rhombohedral BaAgCuZn in R3m by DFT (PBEsol) => lowest optical phonon at the zone centre (negative if imaginary) 54.80 cm⁻¹, resistivity from phonons at 300 K (in the basal plane) 18.24 μΩ cm, resistivity from phonons at 300 K (along c) 53.11 μΩ cm, electron-phonon coupling constant λ 0.496, electrons' mean free path at 300 K 6.327 nm
orthorhombic AgCd2InSe2S2 in Fmm2 by HSE12 => computed smallest direct gap 1.781 eV
Ag2Au in I4/mmm by DFT-LDA => volume 16 Å³ per atom
orthorhombic SrGaSi in Pmmm by r2SCAN meta-GGA => density of states within about 0.2 eV of the Fermi level 0.334 states/eV per atom, Drude plasma energy (mean over directions) 3.868 eV, resistivity times mean free path, ρλ (mean over directions) 21.67 10⁻¹⁶ Ω m²
triclinic NaLa2TaS5O in P1 by DFT (PBEsol) (remark: doubtful) => mean electronic relative permittivity 7.922, long-wavelength refractive index (mean over directions) 2.815
rhombohedral Ga2Al3PBi4 in R3m by r2SCAN meta-GGA => density of states within about 0.2 eV of the Fermi level 0.035 states/eV per atom
Cs2YbCl4 in I4/mmm, +1.5% biaxial strain in the (001) plane by SevenNet-0+D3(BJ) (machine-learned potential) => lowest optical phonon at the zone centre (negative if imaginary) 29.06 cm⁻¹
TaPtAl in Imma by optPBE-vdW => energy of formation -0.6 eV per atom
MgZn2O3 in I-4m2, at 8 GPa by HSE06 hybrid DFT => computed band gap 3.2 eV [lab value: MgZn2O3 (alloy, P63mc): band gap = 3.99 eV (film, optical transmission)]
tetragonal Hg2BrI in P42cm by rVV10 (remark: without LO-TO splitting) => top optical phonon 127 cm⁻¹
orthorhombic Cu3Co in Pmmm by rVV10 => density of states within about 0.2 eV of the Fermi level 0.887 states/eV per atom, mean Fermi velocity 2.885 10⁵ m/s, spin polarisation near the Fermi level -63.68 %, largest spin moment on one atom 1.500 μB
tetragonal RbKSe in P4/nmm by r2SCAN meta-GGA => mean electron mass 0.30 electron masses